PtCs2C2 [P-3m1] | HSE06@PBE | calculated smallest valence-to-conduction band gap at the same k-point 2.073 eV
Sn3SiO8 [Immm] | PBE | volume 11.4 A^3/atom
Zn2SSe [P3m1], +1.6% biaxial strain in the (0001) plane | HSE06@PBE | calculated E_gap 2.61 eV
ZrHfBSi [P4/mmm] | PBEsol | lowest optical phonon frequency at Γ (imaginary shown as negative) 109.7 cm^-1 | phonon-limited in-plane resistivity ρab at 300 K 11.52 μΩ-cm | c-axis ρe-ph at 300 K 11.38 μΩ-cm | λ 0.343 | electron mean free path at 300 K 11.19 nm
L12 In3Y, under 8 GPa | PBEsol | room-temperature resistivity 9.6 μΩ-cm; vs expt.: In3Y (Pm-3m) at ambient pressure: resistivity = 8 μΩ cm (single crystal, 295 K, four-wire resistance)
MoAg [Cmme] | r²SCAN | ΔEf 0.27 eV/atom
MgHgS2 [P-4m2] | PET-OMat-S (machine-learned potential) | volume 24.9 A^3/atom
NbTaB2 [P-6m2] | PET-MAD-S 1.6 (machine-learned potential) | single-crystal elastic constant C44 120.2 GPa | Voigt-Reuss-Hill Poisson ratio ν_VRH 0.266 | polycrystalline longitudinal sound velocity 6.022 km/s | isotropic aggregate VS 3.401 km/s | Debye temperature from elastic constants 460.0 K
D022 TiAl3 [I4/mmm] | PW91 | density of states within about 0.2 eV of the Fermi energy 0.440 states/eV per atom | mean Fermi velocity ⟨vF⟩ 4.566 10⁵ m/s
AlScN2 [P3m1], +2.4% biaxial strain parallel to (0001) | AM05 (remark: without LO-TO splitting) | ω_max(Γ) 635 cm^-1
In3AlSb4 [P-43m] | PET-OMAD-S (machine-learned potential) | ΔEf -0.08 eV/atom
rosiaite (lead metaantimonate) | GLLB-SC | average electron effective mass 0.46 m_0
sphalerite (zinc sulfide), -1.5% [001] uniaxial strain | PET-OMat-S (machine-learned potential) | volume 20.1 A^3/atom; vs expt.: unstrained ZnS (F-43m): volume = 19.84 Å³/atom (diffraction)
L12 LaPd3 [Pm-3m], -2.4% biaxial strain in the (001) plane | PBEsol | ρ_calc 10.88 g/cc | mean nearest-neighbor separation 2.865 Å | distance from palladium to the closest atom in its first coordination shell 2.865 Å | distance from Pd to its farthest first-shell neighbor 2.939 Å | ε⊥ (normal to the (001) plane) 2.643 %
chalcopyrite zinc germanium arsenide | PBEsol | volume 22.4 A^3/atom; vs expt.: volume = 22.40 Å³/atom (diffraction)
cubic cadmium selenide [F-43m], under 1 GPa | PBEsol on HSE06 bands with spin–orbit coupling | one-third of the trace of the electron mobility tensor at 300 K 762.6 cm2/V·s | hole mobility μh at 300 K (averaged over directions) 54.47 cm2/V·s; vs expt.: CdSe (zincblende, F-43m) at ambient pressure: hole mobility = 10 cm²/(V s) (intrinsic); CdSe (β, F-43m) at ambient pressure: electron mobility = 500 cm²/(V s) (single crystal, 300 K, largest measured, nearly pure)
AlBN2 [Cm] | PBEsol | Al–neighbour distance averaged over the 4 closest atoms 1.838 Å | B–neighbour distance averaged over the 4 closest atoms 1.651 Å
MgHgSeTe [R3m] | PBEsol (remark: without LO-TO splitting) | ω_max(Γ) 248 cm^-1
ZnGeN2 (zinc germanium nitride) [R-3m], -0.5% biaxial strain parallel to (0001) | PBEsol | incompressibility 224 GPa
CdMgSe2 [P-4m2] | LDA | volume 26.7 A^3/atom
Al2ScN3 [P3m1] | PBE | volume 12.0 A^3/atom
Au2SrSi2 [I4/mmm] | LDA | density of states within about 0.2 eV of the Fermi energy 0.304 states/eV per atom
hexagonal close-packed rhenium, -1.2% biaxial strain parallel to (0001) | PBE | density of states within about 0.2 eV of the Fermi energy 0.769 states/eV per atom | total energy per atom referenced to zero strain 10.25 meV/atom | average in-plane stress (tensile positive) -9.811 GPa
Al (aluminum), -0.75% biaxial strain parallel to (001) | PET-MAD-S 1.6 (machine-learned potential) | total energy per atom referenced to zero strain 0.595 meV/atom | average in-plane stress (tensile positive) -0.814 GPa
half-Heusler MgPdSb [F-43m] | PET-OMAD-S (machine-learned potential) | volume 20.5 A^3/atom
AlWHfC [P-6m2] | PET-OMAD-S (machine-learned potential) | single-crystal elastic constant C44 126.4 GPa | Voigt-Reuss-Hill Poisson ratio ν_VRH 0.241 | polycrystalline longitudinal sound velocity 5.190 km/s | isotropic aggregate VS 3.032 km/s | Debye temperature from elastic constants 411.5 K
A15 GaNb3 | r²SCAN | ρ_calc 8.422 g/cc | mean nearest-neighbor separation 2.656 Å | a 5.160 Å | ⟨dNN⟩ (Ga site, 12-fold coordination) 2.885 Å; vs expt.: a = 5.171 Å (experimental column of Table I)
AlSb [F-43m] | GLLB-SC | average electron effective mass 0.35 m_0; vs expt.: electron mass = 0.3 m_e (mean value)
Os [P63/mmc] | PBEsol | product of resistivity and electron mean free path in the ab plane 6.373 10⁻¹⁶ Ω m² | ρλ along the c-axis 4.298 10⁻¹⁶ Ω m²
cubic SrF2 [Fm-3m], at 10 GPa | PBEsol | volume 14.3 A^3/atom; vs expt.: SrF2 (Fm-3m) at ambient pressure: volume = 15.54 Å³/atom (diffraction)
AlGaN2 [P4/mmm], -1.2% biaxial strain parallel to (001) | PET-OMat-S (machine-learned potential) | volume 9.0 A^3/atom
NbVCN [P3m1] | r²SCAN | room-temperature resistivity 29.1 μΩ-cm